DFT results

Formula	Symmetry	Method	Result	lab value
CsFeO2	I-4, tetragonal	r2SCAN+U	max. atomic moment 3.71 Bohr magnetons; magnetic polarization J 0.00 T; energy gain of the FM state over the most stable alternative spin configuration -222 meV per magnetic atom	CsFeO2 (Pbca): ordered moment 3.9 μB (for Fe, neutron powder diffraction)
GdCu4In	F-43m, cubic	r2SCAN+rVV10	max. atomic moment 7.06 Bohr magnetons; magnetic polarization J 0.00 T; magnitude of the spin polarisation P at the Fermi energy 0.0 %; energy gain of the FM state over the most stable alternative spin configuration -6 meV per magnetic atom	ordered moment 6.9 μB (for Gd, 2 K, hot-neutron powder diffraction)